With DFT (LDA), we obtain for a 2D form of lead oxalate [#2] (1 ML) a valence band maximum below the vacuum level of 6.27 eV.
With PBE0@PBE, we obtain for a (1 0 0) slab of FPSrZn [#129] (6.1 Å slab) a valence band maximum below the vacuum level of 4.73 eV.
Calculations on a 2D form of indium monotelluride [#187] (1 ML) with SCAN yield a valence band maximum below the vacuum level of 5.62 eV.
With HSE06@PBE, we obtain for a (11-20) slab of AlGaO3 [#161] (9.8 Å slab) a valence band maximum below the vacuum level of 8.41 eV.
With DFT-r2SCAN, we obtain for a (0 1 0) slab of Sb4SeTe5 [#12] (4.2 Å slab) a valence band maximum below the vacuum level of 5.17 eV.
With DFT-HSE06, we obtain for a (1 0 0) slab of As3Ga2In [#119] (10.4 Å slab) a valence band maximum below the vacuum level of 5.23 eV.
Calculations on a 2D form of Al4SSeTe2 with DFT (LDA) yield a valence band maximum below the vacuum level of 5.23 eV.
Calculations on a 2D form of 2H-tungsten ditelluride (3-layer slab) with PBE0@PBE yield a valence band maximum below the vacuum level of 5.13 eV.
With DFT (LDA), we obtain for a 2D form of epsilon-gallium selenide (1 ML) a valence band maximum below the vacuum level of 6.06 eV. Experimentally, GaSe (P-6m2) has an ionisation energy of 5.4 eV (ultraviolet photoemission in ultrahigh vacuum).
With DFT-r2SCAN, we obtain for a (0 0 1) slab of alpha-magnesium hydride (12.0 Å slab) a valence band maximum below the vacuum level of 5.72 eV.
With r²SCAN+rVV10, we obtain for a (1 1 0) slab of PbSe5Sn4 [#139] (6.0 Å slab) a valence band maximum below the vacuum level of 4.04 eV.
Calculations on a 2D form of I6MnTi [#146] (1 ML) with DFT-PBE yield a valence band maximum below the vacuum level of 5.55 eV.
Calculations on the (010) surface of Sr3Ca2O5 [C2/m] (7.0 Å film) with DFT-PBE yield a valence band maximum below the vacuum level of 2.63 eV.
With LDA+SOC, we obtain for a sheet of GeBi2Te4 [R-3m] (1 layer) a valence band maximum below the vacuum level of 5.31 eV.
With DFT-PBE, we obtain for the (11-20) surface of MnZnSe2 [P3m1] (8.1 Å film) a valence band maximum below the vacuum level of 4.98 eV.
With DFT-HSE06, we obtain for the (11-20) surface of GaAl4As3Sb2 [R3m] (4.2 Å film) a valence band maximum below the vacuum level of 5.84 eV.